Simulation summary

Al5Co2 in R-3m, rhombohedral, treated as non-magnetic by DFT-r2SCAN => calculated band-gap energy 0.0 eV
TiRuBi2O6 in C2/m, monoclinic, at p = 4 GPa by DFT-r2SCAN => calculated band-gap energy 0.0 eV
AlInCu2Se4 in Aem2, orthorhombic by AK13 => calculated band-gap energy 0.4 eV
GaInB2As4 in Cm, monoclinic, at p = 2.5 GPa by DFT-PBEsol => threshold energy for strong absorption (10 per micrometer) 1.962 eV, optical reflectivity at a wavelength of 589 nm 40.57 %, n at 589 nm 4.427, absorption index k at 589 nm 0.587, n at 193 nm 1.330, absorption index k at 193 nm 2.823
Co7Zr in P-6m2, hexagonal by DFT-r2SCAN => density of electronic states g(E) within roughly 0.2 eV on either side of the Fermi level 0.978 states/eV per atom, electron spin polarization in an energy window around E_F -71.71 %, elastic stiffness coefficient c11 123.0 GPa, elastic stiffness coefficient c12 290.6 GPa, elastic stiffness coefficient c13 137.6 GPa, elastic stiffness coefficient c33 256.3 GPa
PdFeF6 in R-3, rhombohedral by DFT-r2SCAN => heat of formation -2.0 eV atom⁻¹
C6Br4O6Ru2 in C2/m, monoclinic, applied [100]–[010] shear of +3.6% by r2SCAN0+SOC => calculated minimum direct energy gap 4.495 eV
Ni2PdRuB2 in Fmm2, orthorhombic, (010)-plane biaxial strain: -2.4% by DFT-HSE06 (remark: doubtful: the average over energy may be far from the value at the Fermi level itself, and can even change the other way) => density of electronic states g(E) within roughly 0.2 eV on either side of the Fermi level 0.262 states/eV per atom
AgRb5As2 in R-3m, rhombohedral by WC => minimum optical phonon frequency ω_min at the Γ point (imaginary modes negative) 39.48 cm^-1
HfLuNO2 in Imma, orthorhombic by MACE-MPA-0 (machine-learned potential) => heat of formation -2.8 eV atom⁻¹
PdCoY2C in P4/mmm, tetragonal by DFT (LDA) => calculated band-gap energy 0.0 eV
InSbSTe2 in Imm2, orthorhombic by DFT-PBEsol => density of electronic states g(E) within roughly 0.2 eV on either side of the Fermi level 0.488 states/eV per atom
VRe2 in Fd-3m by BLYP => density of electronic states g(E) within roughly 0.2 eV on either side of the Fermi level 0.984 states/eV per atom, electron spin polarization in an energy window around E_F -11.34 %, maximum site-projected spin moment 1.461 μ_B
NiAgS2 in P63/mmc, hexagonal, (0001)-plane biaxial strain: +2.25% by rMS-RPBEl => cell volume per atom 18 A^3/atom
Si4AsN3O2 in Cc, monoclinic, P1 chemical order, 31% hetero-pairs by DFT-PBEsol => heat of formation -1.4 eV atom⁻¹
GaVO4 in Pnc2 by DFT-PBEsol (remark: without LO-TO splitting) => maximum zone-center phonon frequency (no LO-TO splitting) 861 cm^-1
Zn3Hg2Se4Te in R3m, rhombohedral, at p = 4 GPa by DFT-HSE06 => calculated minimum direct energy gap 0.808 eV
WHf6Si in Pm-3, cubic by DFT (LDA) => cell volume per atom 19 A^3/atom
Hf3Si3N8 in R3, rhombohedral, (0001)-plane biaxial strain: +1.5% by MS2 => cell volume per atom 12 A^3/atom
α-AgGaO2 in R-3m by DFT-r2SCAN => polycrystalline shear modulus in the Voigt-Reuss-Hill approximation 49.47 GPa, isotropic Young's modulus in the Voigt–Reuss–Hill (VRH) scheme 134.6 GPa, elastic stiffness coefficient c11 260.5 GPa, elastic stiffness coefficient c12 93.92 GPa, elastic stiffness coefficient c13 80.35 GPa
SnBa in P63/mmc, hexagonal by optPBE-vdW => cell volume per atom 44 A^3/atom; vs measured: SnBa (Cmcm): volume = 38.53 Å³/atom (diffraction)
Cu3SrGe4O12 in Im-3, cubic by MACE-MPA-0 (machine-learned potential) => bulk modulus B 179 GPa
HgNi7 in Fm-3m, cubic by DFT-r2SCAN (remark: doubtful) => cell volume per atom 12 A^3/atom
YCa2SbO6 in Fm-3m, cubic by mBJ => electron effective mass m* 1.25 m_0